First-principles data

Formula & Symmetry & System & Method & Remark & Result & experiment \\
\hline
orthorhombic LiUFe4Sb4 & Cmmm & - & PBEsol+SOC & - & density of states within about 0.2 eV of the Fermi level 0.885 states/eV per atom; largest spin moment on one atom 2.277 μB; largest orbital moment on one atom, in size 2.237 μB & - \\
Nb2TaSiGe5 & C2 & +2.4% biaxial strain in the (001) plane & r²SCAN & - & volume 16 Å³ per atom & - \\
M'-YTaO4 & - & - & HSE06+BSE & - & binding energy of the lowest direct exciton 1.130 eV; energy of the lowest bright exciton 5.499 eV; refractive index at 589 nm with excitons 2.183 & - \\
monoclinic Ga2S3 & Cm & -0.8% axial strain in the [001] direction & GLLB-SC & - & electron effective mass 0.38 electron masses & - \\
monoclinic In5N2Sb3 & Cm & - & PET-MAD-S 1.6 (machine-learned potential) & - & volume 25 Å³ per atom & - \\
rhombohedral Ti2CuAl2 & R3m & +1% axial strain in the [0001] direction & GGA-PBEsol & - & volume 16 Å³ per atom & - \\
orthorhombic ordered MgSe0.125Te0.875 & Fmm2 & - & r²SCAN+D3(BJ) & - & calculated smallest direct gap 2.937 eV & - \\
zinc-blende SrO & - & - & optB88-vdW & - & formation energy -3.0 eV per atom & SrO (NaCl type, Fm-3m): formation enthalpy = -592 kJ/mol, or -3.068 eV/atom (298 K) \\
CaMnPH & P63mc & - & SevenNet-l3i5 (machine-learned potential) & not the ground state & bulk modulus 40 GPa & - \\
Na2ScTiO4 & P2/m & +1.6% biaxial strain in the (001) plane & r²SCAN & - & longest distance from Ti to its first shell of neighbours 2.111 Å; strain normal to the (001) plane -0.850 % & - \\
trigonal SrGaSiH & P3m1 & -2.4% biaxial strain parallel to (10-10) & rev-vdW-DF2 & - & volume 18 Å³ per atom & unstrained SrGaSiH (P3m1): volume = 19.00 Å³/atom (diffraction) \\
orthorhombic KAgO2 & Pmmm & -2% biaxial strain parallel to (001) & SCAN & - & hole mass (harmonic mean over directions) 1.676 m_e; energy relative to the unstrained cell 6.057 meV/atom; mean in-plane stress, positive in tension -2.877 GPa & - \\
monoclinic ordered LaAl0.75Ga0.25 & C2/m & - & r²SCAN+SOC & - & density of states within about 0.2 eV of the Fermi level 0.440 states/eV per atom & - \\
hexagonal BaZn2Si & P6_3/mmc & - & PET-MAD-S 1.6 (machine-learned potential) & - & volume 23 Å³ per atom & - \\
cubic FrKAlAgCl6 & F-43m & - & GGA-PBEsol & - & median energy of the optical transitions 9.007 eV; Poisson's ratio (Hill average) 0.347; longitudinal speed of sound in a polycrystal 3.527 km/s; transverse speed of sound in a polycrystal 1.706 km/s; elastic Debye temperature 194.3 K & - \\
Co4PdCu & P-6 & -0.8% uniaxial strain along [11-20] & GGA-PBEsol & - & lattice constant a 4.378 Å; lattice constant c 4.115 Å; density 9.925 g/cm³; mean distance to the nearest neighbour 2.485 Å; shortest distance from Co to its first shell of neighbours 2.464 Å; longest distance from Co to its first shell of neighbours 2.634 Å & - \\